| Formula | Space group | Case | Theory | Remark | Heat of formation [eV per atom] | experiment |
|---|---|---|---|---|---|---|
| glaserite K₃NaS₂O₈ | - | - | LAK | - | -2.1 | - |
| hexagonal intermetallic WPb₂ | P6₂22 | - | PET-OMAD-S (machine-learned potential) | - | 1.0 | - |
| tetragonal SrCaTi₂O₆ (strontium calcium titanium oxide) | I4mm | - | SevenNet-0 (machine-learned potential) | - | -3.2 | - |
| hexagonal KScSiO₄ | P6₃ | - | SevenNet-l3i5 (machine-learned potential) | - | -2.9 | - |
| orthorhombic PtCoGe₂ (platinum cobalt germanide) | Pmc2₁ | - | revTPSS | doubtful: it includes the strain energy of another functional's geometry | -0.4 | - |
| orthorhombic ordered Ti₀.₅Hf₀.₅O₂ | Cmmm | - | GGA-PBEsol | - | -3.4 | HfTiO4 (orthorhombic alpha-PbO2 type, disordered, Pbcn): formation enthalpy -2034 kJ/mol (powder, 298 K, oxide-melt solution calorimetry with tabulated oxide enthalpies) |
| trigonal Al₃P₂As | P3m1 | - | PBE+D3(BJ) | - | -0.5 | - |
| orthorhombic SiZrO₄ | Cmmm | - | GGA-PBEsol | - | -3.0 | SiZrO4 (zircon, I41/amd): formation enthalpy -2034.2 kJ/mol (298.15 K) |
| TaRu2N3 | P-6m2 | - | DFT-LDA | - | -0.1 | - |
| 6R-calcium digermanide | - | - | revTPSS | - | -0.6 | - |
| orthorhombic Li₂CrOF₄ | Cmcm | - | PBE+U | - | -2.8 | - |
| tetragonal intermetallic CaMn₂Ga₂ | I4/mmm | - | MACE-MPA-0 (machine-learned potential) | - | -0.2 | - |
| cubic ordered Mg₀.₇₅Zn₀.₂₅O | Pm3̄m | - | GGA-PBE | - | -2.3 | - |
| tetragonal La₂TiMnO₆ (lanthanum titanium manganese oxide) | P4/mmm | - | r2SCAN meta-GGA | doubtful: it includes the strain energy of another functional's geometry | -3.3 | - |
| monoclinic Cd₆S₃Se₂Te | P2/m | - | PET-OMat-S (machine-learned potential) | - | -0.4 | - |
| orthorhombic Li₂AgAlN₂ (lithium silver aluminum nitride) | Pmn2₁ | - | revPBE | - | -0.4 | - |
| MnZnS2 | Cm | - | RPBE | doubtful: it includes the strain energy of another functional's geometry | -0.7 | - |
| tetragonal NaScHf₂O₆ (sodium scandium hafnium oxide) | I4̄2m | - | GGA-PBE | - | -3.1 | - |
| hexagonal intermetallic Tb₂Gd₃Pt₃ | P6₃/mcm | - | PBE+U | - | -0.9 | - |
| BaCaZr2O6 | P4/mmm | - | GGA-PBE | - | -3.2 | - |
| trigonal TaReS₃Te | P3m1 | - | PET-OMAD-S (machine-learned potential) | doubtful: it includes the strain energy of another functional's geometry | -0.6 | - |
| Sc5YN6 | C2/m | - | GGA-PBEsol | - | -2.0 | - |
| NaLiVNbS6 | R3 | - | MACE-MPA-0 (machine-learned potential) | - | -0.9 | - |
| cubic Cs₃ScI₆ (cesium scandium iodide) | Fm3̄m | - | SevenNet-0 (machine-learned potential) | - | -1.6 | - |
| monoclinic Ga₃AlSbAs₃ | Pm | - | SevenNet-0 (machine-learned potential) | - | -0.3 | - |
| Pr2NiTiO6 | Fm-3m | - | GGA-PBEsol | - | -2.7 | - |
| hexagonal Sc₂AlAs₃ (scandium aluminum arsenide) | P6̄m2 | - | SevenNet-l3i5 (machine-learned potential) | - | -0.9 | - |
| trigonal Cr₂Mn₂Sb₂O₉ | P3̄c1 | - | PBE+U | - | -2.0 | - |
| K4Cd2CS2 | P4/mmm | - | GGA-PBE | - | 0.0 | - |
| tetragonal Y₂ScInN₄ (yttrium scandium indium nitride) | I4̄m2 | - | r2SCAN meta-GGA | - | -1.5 | - |
| hexagonal intermetallic KAu₅ | P6/mmm | - | SCAN | - | -0.3 | - |
| MoTe₂ (molybdenum(IV) telluride) | - | two-dimensional crystal | PET-MAD-S 1.6 (machine-learned potential) | - | -0.3 | - |